{"compound": "PtSSe3Ti", "space_group": "Pm", "method": "rVV10", "density of states within about 0.2 eV of the Fermi level [states/eV per atom]": 0.103}
{"compound": "MoNbSi4Ti2", "space_group": "Pmm2", "method": "WC", "density of states within about 0.2 eV of the Fermi level [states/eV per atom]": 0.555}
{"compound": "CsK4ClI4", "space_group": "Immm", "method": "PBEsol", "formation energy [eV/atom]": -1.69}
{"compound": "Pt2Ta", "space_group": "I4/mmm", "method": "r2SCAN-L", "formation energy [eV/atom]": -0.73}
{"compound": "CGa2NSc4", "space_group": "P-3m1", "method": "LDA (VWN)", "density of states within about 0.2 eV of the Fermi level [states/eV per atom]": 0.516}
{"compound": "HfK2Se4Sn", "space_group": "P2/m", "method": "PET-MAD-S 1.6 (machine-learned potential)", "shear modulus (Hill average) [GPa]": 25.42, "Young's modulus (Hill average) [GPa]": 62.56, "Poisson's ratio (Hill average)": 0.231, "longitudinal speed of sound in a polycrystal [km/s]": 3.768, "transverse speed of sound in a polycrystal [km/s]": 2.230, "elastic Debye temperature [K]": 242.0}
{"compound": "CNTi2V2", "space_group": "Imm2", "method": "r2SCAN", "formation energy [eV/atom]": -0.96}
{"compound": "PdV5", "space_group": "Cmmm", "system": "-0.75% uniaxial strain along [001]", "method": "HSE06", "volume [Å³/atom]": 13.2}
{"compound": "ZrAlSb2", "space_group": "Amm2", "method": "PBEsol", "resistivity at 300 K [μΩ cm]": 19.0}
{"compound": "O6PbRuTe", "space_group": "P312", "system": "+1% biaxial strain in the (0001) plane", "method": "r2SCAN", "lowest optical phonon at the zone centre (negative if imaginary) [cm⁻¹]": 71.27}
{"compound": "B2CaGeO6", "space_group": "R-3", "method": "B3LYP", "lowest optical phonon at the zone centre (negative if imaginary) [cm⁻¹]": 185.8}
{"compound": "Co3MoRu3Ti", "space_group": "P4mm", "method": "revTPSS", "volume [Å³/atom]": 12.5}
{"compound": "Ir4PdPt3", "space_group": "I4/mmm", "method": "HSE06", "density of states within about 0.2 eV of the Fermi level [states/eV per atom]": 0.921, "shear modulus (Hill average) [GPa]": 140.6, "Young's modulus (Hill average) [GPa]": 368.2, "elastic constant C11 [GPa]": 464.0, "elastic constant C12 [GPa]": 242.3, "elastic constant C13 [GPa]": 255.1}
{"compound": "AsCs2Li4Sb", "space_group": "Pmm2", "method": "MACE-MPA-0 (machine-learned potential)", "bulk modulus [GPa]": 20}
{"compound": "Hf6Se3Te", "space_group": "Amm2", "system": "+1.5% biaxial strain in the (001) plane, other dimensions held", "method": "r2SCAN+D3(BJ)", "mean distance to the nearest neighbour [Å]": 2.779, "shortest distance from Te to its first shell of neighbours [Å]": 2.903, "longest distance from Te to its first shell of neighbours [Å]": 3.089}
{"compound": "Al6Nb2Pt3Ta", "space_group": "Cmmm", "method": "SOGGA", "formation energy [eV/atom]": -0.61}
{"compound": "Zn2GaAl3O8", "space_group": "R-3m", "system": "+2.4% biaxial strain in the (0001) plane, other dimensions held", "method": "r2SCAN", "energy relative to the unstrained cell [meV/atom]": 16.44, "mean in-plane stress, positive in tension [GPa]": 10.82}
{"compound": "Al2Pd3", "space_group": "I4/mmm", "method": "PET-OMat-S (machine-learned potential)", "lowest optical phonon at the zone centre (negative if imaginary) [cm⁻¹]": 89.93}
{"compound": "arsenic trifluoride (AsF3)", "space_group": "Pna2_1", "system": "at 3 GPa", "method": "PBEsol+D3", "theoretical band gap [eV]": 4.43}
{"compound": "CdLiNaO2", "space_group": "C2/m", "method": "HSEsol", "bulk modulus [GPa]": 58}
{"compound": "cubic tin dioxide", "space_group": "Pa-3", "method": "PBEsol", "Poisson's ratio (Hill average)": 0.286, "longitudinal speed of sound in a polycrystal [km/s]": 6.865, "transverse speed of sound in a polycrystal [km/s]": 3.755, "elastic Debye temperature [K]": 557.8, "experiment": "SnO2 (P42/mnm): Poisson's ratio 0.29 (single crystal, Voigt-Reuss-Hill average of ultrasonic elastic constants); SnO2 (rutile, P42/mnm): longitudinal speed of sound 6.91 km/s (polycrystal), transverse speed of sound 3.84 km/s, Debye temperature 563 K"}
{"compound": "magnesium orthogermanate (Mg2GeO4)", "space_group": "P-3m1", "method": "rigid-ion Morse (force field)", "shear modulus (Hill average) [GPa]": 48.00, "Young's modulus (Hill average) [GPa]": 125.5, "elastic constant C11 [GPa]": 146.3, "elastic constant C12 [GPa]": 79.90, "elastic constant C13 [GPa]": 62.11, "elastic constant C33 [GPa]": 308.1, "experiment": "Mg2GeO4 (spinel, Fd-3m): shear modulus 110 GPa (single crystal, 298 K)"}
{"compound": "Al3Pd4", "space_group": "Immm", "method": "r2SCAN+SOC", "volume [Å³/atom]": 14.6}
{"compound": "BaO6S2", "space_group": "R3", "system": "on the lattice of CaS2O6", "method": "rVV10", "remark": "without LO-TO splitting", "highest zone-center phonon [cm-1]": 1158}
{"compound": "ScSn2Zr3", "space_group": "P-4m2", "method": "HSE06", "remark": "doubtful: it includes the strain energy of another functional's geometry", "formation energy [eV/atom]": -0.52}
{"compound": "IrSnTe", "space_group": "P2_1/c", "system": "-4.5% biaxial strain in the (001) plane", "method": "PET-OMat-S (machine-learned potential)", "energy relative to the unstrained cell [meV/atom]": 72.75, "mean in-plane stress, positive in tension [GPa]": -11.59}
{"compound": "Br3Cl2IIn2Mg2", "space_group": "Fmmm", "method": "PBEsol", "remark": "doubtful", "hole mass (harmonic mean over directions) [m_e]": 0.488}
{"compound": "Lu4N3", "space_group": "I4/mmm", "method": "PBEsol", "resistivity at 300 K [μΩ cm]": 25.5}
{"compound": "AgAuMgY", "space_group": "I4/mmm", "method": "OFR2", "volume [Å³/atom]": 20.1}
{"compound": "BaNi3", "space_group": "R-3m", "system": "+1% uniaxial strain along [0001]", "method": "HSE06", "remark": "without LO-TO splitting", "highest zone-center phonon [cm-1]": 145}
{"compound": "AsSe2S3F", "space_group": "P1", "method": "PET-MAD-S 1.6+D3(BJ) (machine-learned potential)", "remark": "without LO-TO splitting", "highest zone-center phonon [cm-1]": 563}
{"compound": "Cl4F4KRb3", "space_group": "Amm2", "method": "HSE06", "theoretical smallest direct gap [eV]": 4.768}